Ga2AlBAs4 (space group P3m1) | PET-OMat-S (machine-learned potential) | formation enthalpy: -0.12 eV per atom
ScZrRhCu (space group F-43m), biaxial ε∥ = +2.25%, (001) plane | HISS | volume: 17.6 Å³ per atom
ScTiAuGa (space group P4mm), on the lattice of ScTiIrGa | PBEsol | resistivity ρ at 300 K: 36.8 μΩ cm
KLiSn2Br6 (space group R3) | PBEsol | CBM effective mass: 0.58 m_0
hcp Al (space group P63/mmc), -0.8% uniaxial strain along [0001] | SevenNet-0 (machine-learned potential) | volume: 16.4 Å³ per atom [experimental value: unstrained Al (Fm-3m): volume 16.41 Å³/atom (diffraction)]
TiIrZnAl (space group F-43m), -3% uniaxial strain along [111] | r²SCAN | total energy per atom referenced to zero strain: 13.73 meV/atom | uniaxial normal stress (compression negative): -10.45 GPa
Ba2MgS2BrCl (space group I4mm) | r²SCAN | static εr: 14.1
InGaAl2N4 (space group I-4), +3% biaxial strain parallel to (001), zero out-of-plane strain | optB86b-vdW | calculated E_gap: 1.73 eV
ordered PbS0.4Se0.6 (space group I4/mmm), biaxial ε∥ = +1.5%, (001) plane | HSE06 | volume: 29.0 Å³ per atom
Ca3AlO (space group Pm-3m), uniaxial [110] strain of +1% | PBEsol (remark: doubtful: the k-mesh, or the interpolation on it, may be too coarse) | total energy per atom referenced to zero strain: 0.618 meV/atom | uniaxial normal stress (compression negative): 0.893 GPa
Au5In (space group P4/mmm) | r²SCAN | volume: 18.4 Å³ per atom
SnGeSSe (space group Pmn2_1) | rVV10 | orientationally averaged effective hole mass (harmonic average): 0.460 m_0 | Hill-averaged shear modulus GH: 16.26 GPa | E_VRH: 41.16 GPa | isotropic Poisson ratio (VRH): 0.266
RhAl3S6 (space group R-3), uniaxial [0001] strain of +0.8% | r²SCAN | a-axis lattice constant: 5.997 Å | lattice constant c: 16.95 Å | density: 3.549 g/cm³ | nearest-neighbor distance averaged over all atoms: 2.384 Å | shortest S–neighbor distance in the first coordination shell: 2.379 Å | maximum distance from S to its first-shell neighbors: 2.444 Å
TaCo3S4 (space group P-43m) | MACE-MPA-0 (machine-learned potential) (remark: not the ground state) | lowest optical-branch frequency at the BZ center (negative for an imaginary mode): 90.40 1/cm
K5AuP2 (space group R-3m) | LDA (remark: doubtful: it includes the strain energy of another functional's geometry) | formation enthalpy: -0.44 eV per atom
Al2At3 (space group I41/amd) | MVS (remark: doubtful: the k-mesh, or the interpolation on it, may be too coarse) | mean density of states in a window of roughly ±0.2 eV centred on EF: 0.282 states/eV per atom
Mg2Cd3Se3Te2 (space group R3m), uniaxial [0001] strain of -3.6% | r²SCAN | total energy per atom referenced to zero strain: 6.855 meV/atom | uniaxial normal stress (compression negative): -1.950 GPa
Cs3RbSr2Ca2As4 (space group Fmm2) | PBEsol+D3(BJ) (remark: doubtful: it includes the strain energy of another functional's geometry) | alloy formation enthalpy from the P-4m2 parent compounds Rb2SrCaAs2 and Cs2SrCaAs2: 1.323 meV/atom
SrRu2P2 (space group I4/mmm) | HISS | calculated E_gap: 0.00 eV
Rh2Ni3 (space group Immm), biaxial ε∥ = -1%, (100) plane | HSE03 | mean density of states in a window of roughly ±0.2 eV centred on EF: 0.415 states/eV per atom | spin polarisation in the vicinity of the Fermi level: -46.09 % | largest atomic spin magnetic moment: 1.150 μ_B | total energy per atom referenced to zero strain: -14.08 meV/atom | mean biaxial stress (tension positive): -1.501 GPa
Li2PtO3 (space group C2/m), pressurized to 5 GPa | r²SCAN | a-axis lattice constant: 5.141 Å | unit-cell parameter b: 8.894 Å | lattice constant c: 4.980 Å | density: 7.983 g/cm³ | nearest-neighbor distance averaged over all atoms: 2.039 Å | shortest O–neighbor distance in the first coordination shell: 2.016 Å [experimental value: Li2PtO3 (C2/m): a = 5.184 Å (on the paper's own axes)]
WFe4 (space group I4/mmm) | r²SCAN | formation enthalpy: 0.08 eV per atom
VNiSi (space group C2/m) | LDA | mean density of states in a window of roughly ±0.2 eV centred on EF: 0.753 states/eV per atom
SrHfO3 (space group R-3) | DD-RSH-CAM | calculated E_gap: 7.76 eV [experimental value: SrHfO3 (cubic perovskite, Pm-3m): band gap 6.1 eV]
YScCuAg (space group P4mm) | r²SCAN | volume: 20.2 Å³ per atom
B6P (space group R-3m), pressurized to 5 GPa | LDA | calculated Eg^dir: 2.469 eV
AlNbO4 (space group Pnc2), +2.4% uniaxial strain along [100] | LDA | total energy per atom referenced to zero strain: 5.388 meV/atom | uniaxial normal stress (compression negative): 7.301 GPa
MgCdZnO3 (space group P-3m1), uniaxial [0001] strain of -1% | r²SCAN+D4 (remark: without LO-TO splitting) | highest-frequency Γ mode without LO–TO splitting: 621 1/cm
BaAu2P4 (space group Fddd), biaxial ε∥ = +1%, (010) plane | N12 | volume: 22.6 Å³ per atom [experimental value: unstrained BaAu2P4 (Fddd): volume 22.54 Å³/atom (293 K, diffraction)]
As3P (space group P-1) | r²SCAN-L (remark: doubtful: the gap is so narrow that the bands may be crossed or inverted) | calculated E_gap: 0.09 eV
cubic Cs2AgBiCl6, -2.4% biaxial strain parallel to (001), zero out-of-plane strain | mBEEF | total energy per atom referenced to zero strain: 8.255 meV/atom | mean biaxial stress (tension positive): -1.603 GPa
ScAuO2 (space group P63/mmc) | HSE06 | calculated Eg^dir: 3.025 eV